Calculated properties

HSEsol gives beta-TaNO (space group P21/c) a calculated smallest direct gap of 3.261 eV. Experiment gives TaNO (P21/c) a smallest direct gap of 2.67 eV (powder, optical). HSE06@PBE gives rhombohedral Bi3AlO6 (space group #146) a calculated smallest direct gap of 3.495 eV. HSE06@PBE predicts that rhombohedral KLiTa2O6 (space group #146) ((0001) biaxial strain, ε = -2.4%) has a calculated smallest direct gap of 4.799 eV. LDA gives rhombohedral InSb3S6 (space group #160) a calculated smallest direct gap of 0.271 eV. GFN1-xTB (tight binding) gives trigonal ordered MoSe0.5S1.5 (space group #156) (+1.6% (0001) biaxial strain, out-of-plane dimension fixed) (remark: doubtful: it relaxed to a cell whose proportions differ from the given one's by over 8%) a calculated smallest direct gap of 0.788 eV. GW (G0W0 from PBE) gives ZnSnO2 (space group I4mm) a calculated smallest direct gap of 2.063 eV. B3LYP predicts that tetragonal ordered Sn0.0625Si0.4375Ge0.5 (space group #115) has a calculated smallest direct gap of 1.479 eV. r²SCAN gives hexagonal KZnAs (space group #194) a calculated smallest direct gap of 0.889 eV.